Compound	Symmetry	Functional	a-axis length [Å]	Lattice parameter c [Å]	experimental value
hexagonal Ag₅Sr	P6/mmm	r2SCAN	5.702	4.609	a = 5.675, c = 4.619 Å (diffraction)